Computed values

At the DFT (PBEsol) level, Rb2K2CdP2 (rubidium potassium cadmium phosphide) (#166) shows a lowest ω_opt(Γ) (< 0 if imaginary) of 43.43 cm⁻¹.
According to MACE-MPA-0+D3(BJ) (machine-learned potential), rhombohedral Sb2Te3 (R-3m) (+3.6% shear strain between [1-100] and [11-20]) has a lowest ω_opt(Γ) (< 0 if imaginary) of 54.17 cm⁻¹.
According to SG4, rhombohedral lanthanum aluminate (#167) ((0001) in-plane biaxial strain of -4.5%) has a lowest ω_opt(Γ) (< 0 if imaginary) of 146.2 cm⁻¹, an average high-frequency dielectric constant of 4.869, a n∞ (orientational average) of 2.207 and a birefringence Δn (ne − no) of 0.001. In experiments on unstrained LaAlO3 (R-3c), the refractive index is 2 (single crystal, at 611 nm). In experiments on unstrained LaAlO3 (perovskite, R-3c), the electronic permittivity is 4.51 (single crystal, FTIR reflectivity with factorized TO-LO fit).
According to r2SCAN+D3(BJ), beryllium telluride (#164) has a lowest ω_opt(Γ) (< 0 if imaginary) of 44.73 cm⁻¹.
At the r2SCAN meta-GGA level, ordered Mg0.25Cd0.75S (#160) ((10-10) in-plane biaxial strain of -3%) shows a lowest ω_opt(Γ) (< 0 if imaginary) of 30.44 cm⁻¹.
According to HSE06 hybrid DFT, intermetallic PtNi2Ga3 (#123) has a lowest ω_opt(Γ) (< 0 if imaginary) of 48.03 cm⁻¹.
At the GFN1-xTB (tight binding) level, B4N2AsP (#6) shows a lowest ω_opt(Γ) (< 0 if imaginary) of 172.0 cm⁻¹.
At the DFT (PBEsol) level, CsRb2At3 (#164) ((0001) in-plane biaxial strain of +1%) shows a lowest ω_opt(Γ) (< 0 if imaginary) of 29.57 cm⁻¹, an average high-frequency dielectric constant of 3.164, a n∞ (orientational average) of 1.779 and a birefringence Δn (ne − no) of 0.001.
At the DFT-LDA level, tetradymite-type Sb2SeTe2 (R-3m) shows a lowest ω_opt(Γ) (< 0 if imaginary) of 50.66 cm⁻¹.
According to PET-MAD-S 1.6+D3(BJ) (machine-learned potential), HfPtS2Se2 (#8) (remark: doubtful: the cells may differ in a second way, such as a distortion that only some of them made, so their differences needn't come from the stated change) has a lowest ω_opt(Γ) (< 0 if imaginary) of 46.90 cm⁻¹, a lattice thermal conductivity (κxx + κyy + κzz)/3 at 300 K of 4.863 W/m-K and an average κL at 300 K (isotopically pure) of 4.908 W/m-K.
At the r2SCAN meta-GGA level, tellurium dioxide (#5) shows a lowest ω_opt(Γ) (< 0 if imaginary) of 103.7 cm⁻¹, an average high-frequency dielectric constant of 4.492 and a n∞ (orientational average) of 2.119. In the lab, TeO2 (P41212) shows a refractive index of 2.35. In the lab, TeO2 (alpha, tetragonal paratellurite, P41212) shows an electronic permittivity of 5.38 (single crystal, along c, 300 K, FT-IR reflectance).
At the r2SCAN meta-GGA level, intermetallic FeRh2In (#123) (uniaxial strain ∥ [100]: -4.5%) shows a lowest ω_opt(Γ) (< 0 if imaginary) of 133.3 cm⁻¹.